* orthorhombic V2TeO7 (space group No. 19): r²SCAN shear modulus 12 GPa, Young's modulus 31 GPa
* Ir24Zn13Si11 (space group P-3m1): r²SCAN shear modulus 91 GPa, Young's modulus 244 GPa
* monoclinic Sc35Al12N25 (space group No. 12): r²SCAN shear modulus 106 GPa, Young's modulus 255 GPa
* hexagonal CsLaV2O7 (space group No. 194): r²SCAN shear modulus 23 GPa, Young's modulus 61 GPa
* rhombohedral Na3CuTa3NbO12 (space group No. 146): r²SCAN shear modulus 77 GPa, Young's modulus 198 GPa
* cubic LiPt2Be (space group No. 225): GGA-PBEsol shear modulus 96 GPa, Young's modulus 245 GPa
* orthorhombic PbTiO4 (space group No. 29): r2SCAN+rVV10 shear modulus 67 GPa, Young's modulus 178 GPa
* cubic NiHg4 (space group No. 229): r2SCAN+rVV10 shear modulus 37 GPa, Young's modulus 96 GPa
* SmNiO3 (space group R-3): r2SCAN+U shear modulus 84 GPa, Young's modulus 219 GPa
* tetragonal Ca7Cu8MgN8 (space group No. 119): r²SCAN shear modulus 53 GPa, Young's modulus 135 GPa
* tetragonal TaW8 (space group No. 139): r²SCAN shear modulus 148 GPa, Young's modulus 383 GPa
* orthorhombic KMgH2(BH4) (space group No. 63): r²SCAN shear modulus 6 GPa, Young's modulus 17 GPa
* trigonal BeGa2SbAsTe (space group No. 156): r2SCAN+rVV10 shear modulus 40 GPa, Young's modulus 98 GPa
* triclinic Zn8FeGa3O9N3 (space group No. 1): r²SCAN shear modulus 49 GPa, Young's modulus 133 GPa
* Ag3In2(PO4)3 (space group C2/c): r2SCAN+rVV10 shear modulus 39 GPa, Young's modulus 103 GPa
* monoclinic Sr2SiS4 (space group No. 11): r2SCAN+rVV10 shear modulus 21 GPa, Young's modulus 54 GPa
* monoclinic Lu2Mg3O6 (space group No. 15): r²SCAN shear modulus 80 GPa, Young's modulus 198 GPa
* hexagonal Au (space group No. 194): r2SCAN+rVV10 shear modulus 23 GPa, Young's modulus 64 GPa; vs observed: Au (Fm-3m): shear modulus = 29.27 GPa (single crystal, 0 K, Hill average of measured single-crystal constants); Au (fcc, Fm-3m): Young's modulus = 81 GPa (293 K)
* orthorhombic Cs2ZnInBi2 (space group No. 72): r2SCAN+rVV10 shear modulus 8 GPa, Young's modulus 20 GPa
* SiC (space group Pbca): r²SCAN shear modulus 182 GPa, Young's modulus 428 GPa; vs observed: SiC (phase not stated): Young's modulus = 450 GPa (approximate); SiC (α, P63mc): shear modulus = 191 GPa (polycrystal, dynamic resonance)
* MnRhPdIn (space group P21/m): r²SCAN shear modulus 58 GPa, Young's modulus 154 GPa
* Fe3Ga4 (space group C2/m): r²SCAN shear modulus 66 GPa, Young's modulus 169 GPa
* orthorhombic Ba3Y2Zr2Si16N28 (space group No. 35): r²SCAN shear modulus 122 GPa, Young's modulus 304 GPa
* orthorhombic Th2CmO6 (space group No. 71): r²SCAN shear modulus 82 GPa, Young's modulus 214 GPa
* PtZn3 (space group I4/mmm): r²SCAN shear modulus 48 GPa, Young's modulus 130 GPa
* Cs2PtTe2S (space group P1): r2SCAN+rVV10 shear modulus 9 GPa, Young's modulus 24 GPa
* orthorhombic AgPbRu2O7 (space group No. 74): r²SCAN shear modulus 90 GPa, Young's modulus 228 GPa
* tetragonal MgPd3S4 (space group No. 139): r²SCAN shear modulus 42 GPa, Young's modulus 111 GPa
* tetragonal Rh2AlGe (space group No. 123): r²SCAN shear modulus 53 GPa, Young's modulus 146 GPa
* RbAg2Se2 (space group P4/mmm): GGA-PBEsol shear modulus 12 GPa, Young's modulus 32 GPa
* Ca2HgO2(O2) (space group C2/m): r²SCAN shear modulus 17 GPa, Young's modulus 48 GPa
* CaLaAsTe (space group P42/mmc): r2SCAN+rVV10 shear modulus 34 GPa, Young's modulus 84 GPa